DFT results

According to DFT (r2SCAN), Mo (space group Im-3m) has a volume per atom of 15.7 Å³/atom. As measured, it has a volume of 15.57 Å³/atom (diffraction).

At the MACE-MPA-0 (machine-learned potential) level, CrNaSe₂ (space group R3̄m, No. 166) (+1.5% axial strain in the [11̄00] direction) shows a volume per atom of 21.4 Å³/atom. As measured, unstrained CrNaSe2 (R-3m) has a volume of 20.34 Å³/atom (4 K, diffraction).